When orthorhombic Ti-Ni-Al compound TiNiAl<sub>2</sub> [Cmcm, orthorhombic] is calculated with r2SCAN, the mean atomic volume is 14.3 Å³ per atom.
When the Sn<sub>Nb</sub> defect in hexagonal Nb-Au compound NbAu<sub>2</sub> [P6/mmm, hexagonal] (1 of 9 replaced) is calculated with HSE06, the density of electronic states g(E) within roughly 0.4 eV on either side of the Fermi level is 0.369 states/eV per atom.
When the Sb<sub>Pt</sub> defect (site 1 of 2) in D024 Pt<sub>3</sub>Ti [P6<sub>3</sub>/mmc, hexagonal] (1 of 24 replaced) is calculated with PET-OMat-S (machine-learned potential), the energy of substitution is 1.61 eV.
When the Al<sub>Sn</sub> defect in monoclinic tin selenide (SnSe<sub>5</sub>) [C2/m, monoclinic] (1 of 6 replaced) is calculated with LDA (remark: doubtful: it includes the strain energy of another functional's geometry), the energy of substitution is -0.62 eV.
When the (100) surface of YIrZn [Cmcm] (8.3 Å film) is calculated with LDA, the density of electronic states g(E) within roughly 0.2 eV on either side of the Fermi level is 0.392 states/eV per atom.
When the (001) face of orthorhombic hafnium cobalt germanide (HfCoGe) [Pnma, orthorhombic] (t<sub>film</sub> = 3.6 Å) is calculated with PBEsol, the work function Φ is 3.78 eV.
We ran HSE06 on the (110) face of orthorhombic indium aluminum phosphide (In<sub>2</sub>AlP<sub>3</sub>) [Cmc2<sub>1</sub>, orthorhombic] (t<sub>film</sub> = 4.0 Å) and found that its surface energy per unit area is 0.55 J/m².
We ran HSE06 on trigonal Ba-Mg-Au compound BaMgAu [P31m, trigonal] and found that its density of electronic states g(E) within roughly 0.4 eV on either side of the Fermi level is 0.593 states/eV per atom.
When orthorhombic Mo<sub>2</sub>TaBC [Pmc2<sub>1</sub>, orthorhombic] is calculated with PET-MAD-S 1.6 (machine-learned potential), the G<sub>VRH</sub> is 126.6 GPa, the E<sub>VRH</sub> is 330.4 GPa, the max. Γ phonon freq. (computed cell) is 637.6 cm-1, the Poisson's ratio from the Hill-averaged bulk and shear moduli is 0.305, the longitudinal sound speed in the polycrystalline material is 6.294 km/s and the transverse wave speed c<sub>T</sub> in a polycrystalline solid is 3.334 km/s.
We ran LDA on the Pb<sub>Pt</sub> defect in 1T-platinum(IV) sulfide (1 of 9 replaced) and found that its theoretical maximum gap around the Fermi energy is 0.705 eV and its theoretical energy gap between occupied and unoccupied states is 0.705 eV. In the lab, undoped PtS2 (P-3m1) shows a band gap of 0.7 eV (powder, quoted from Hulliger).
When orthorhombic Mo-W-Pd-Pt compound Mo<sub>2</sub>W<sub>2</sub>PdPt<sub>7</sub> [Pmm2, orthorhombic] is calculated with r2SCAN, the E<sub>f</sub> is -0.34 eV atom⁻¹.
We ran PBEsol on Cu2SiSe3 [Imm2] and found that its mean atomic volume is 20.3 Å³ per atom.
When the (110) surface of ZrCu2In [Fm-3m] (9.0 Å film) is calculated with PBEsol, the surface energy per unit area is 1.66 J/m².
We ran MACE-MPA-0 (machine-learned potential) on Li substituting for Mn (next to 12 Ni) in Mn2FeCo2Ni7 [P4mm] (1 in 8) and found that its energy of substitution is 0.58 eV.
When the (110) surface of Pt3Cu [P4/mmm] (5.8 Å film) is calculated with r2SCAN, the surface energy per unit area is 2.07 J/m².
We ran PBEsol on the (10-10) face of hexagonal potassium hafnium hydride (K<sub>2</sub>HfH<sub>6</sub>) [P-62m, hexagonal] (t<sub>film</sub> = 10.9 Å) and found that its surface energy per unit area is 0.42 J/m².